TmPdSb (F-43m): theory against experiment

Lattice constant a: calculated: GGA-PBEsol 6.514 Å | measured: 6.473 Å (single crystal, 295 K, powder X-ray diffraction)
Band gap: calculated: PBEsol+SOC 0.00 eV; GGA-PBEsol 0.00 eV; r²SCAN 0.00 eV; LDA 0.00 eV | measured: 0.09 eV (single crystal, Arrhenius fit of resistivity)